First-principles data

Crystal & Space group & Theory & Lattice parameter a [Å] & c [Å] & Mass density [g/cc] & Average distance from each atom to its closest neighbor [Å] & expt. \\
\hline
Zr2Fe & I4/mcm & PBEsol & 6.177 & 5.645 & 7.349 & 2.672 & a = 6.369, c = 5.591 Å (powder X-ray diffraction) \\